Calculated properties

compound  symmetry  case  experiment  method  remark  result
LaNi2P2  I4/mmm, No. 139  at 6 GPa  LaNi2P2 (I4/mmm) at ambient pressure: volume 15.47 Å³/atom (diffraction)  DFT (PBEsol)  -  atomic volume 14.3 Å^3/atom
InVSe2  P-6m2, No. 187  -  -  OFR2  -  formation energy -0.65 eV per atom
R-Nb2O5  C2/m  +1% uniaxial strain along [010]  unstrained Nb2O5 (amorphous): static permittivity 41.4 (ac value)  DFT (r2SCAN)  -  low-frequency dielectric constant 23.3
LuInV2O8  I-4, No. 82  -  -  r2SCAN+D3(BJ)-ATM  -  highest Γ-point phonon frequency of the simulation cell 839.3 cm^-1; ΔE_mix vs. I41/a LuVO4 and I41/a InVO4 2.863 meV per atom
Ta4CuAu2  Cmmm  -  -  hybrid DFT (HSE06)  -  formation energy 0.05 eV per atom
Cu2HgSiSeS2Te  Cm, No. 8  -0.5% uniaxial strain along [100]  -  hybrid DFT (HSE06)  -  calculated electronic band gap 1.19 eV
Lu6CoO12  R-3  -  -  hybrid DFT (HSE06)  -  electronic density of states near the Fermi level (within about 0.4 eV) 0.174 states/eV per atom; spin polarization ratio near the Fermi energy -88.82 %
In2Ga2AsSb3  Pmm2  -  -  N12  -  atomic volume 30.0 Å^3/atom
Pt2Al  Fm-3m, No. 225  -  -  hybrid DFT (HSE06)  -  calculated electronic band gap 0.00 eV
erbium oxide fluoride  P4/nmm, No. 129  -  -  MACE-MPA-0 (machine-learned potential)  -  atomic volume 11.5 Å^3/atom
Ba2LuTaO6  Fm-3m  -  -  HSE06+BSE  doubtful  ground-state direct-exciton binding energy 0.531 eV; refractive index at 589 nm including excitonic effects 2.202
PdAg  C2/m, No. 12  -  -  DFT (PBEsol)  -  calculated electronic band gap 0.00 eV
LaZr2CoIr  Cmcm, No. 63  -  -  r2SCAN+rVV10  -  electronic density of states near the Fermi level (within about 0.2 eV) 0.696 states/eV per atom
MgZn2O3  P3m1  at 15 GPa  MgZn2O3 (alloy, P63mc): band gap 3.99 eV (film, optical transmission)  vdW-DF-C09  -  calculated electronic band gap 1.57 eV
NbMoAs2  Imm2, No. 44  -  -  r2SCAN-L  -  electronic density of states near the Fermi level (within about 0.2 eV) 0.422 states/eV per atom; average band velocity magnitude at EF 4.168 10⁵ m/s
InGa5ScSb7  R3m, No. 160  on the lattice of InGa5AlSb7  -  HSE12s  -  calculated direct band gap 0.782 eV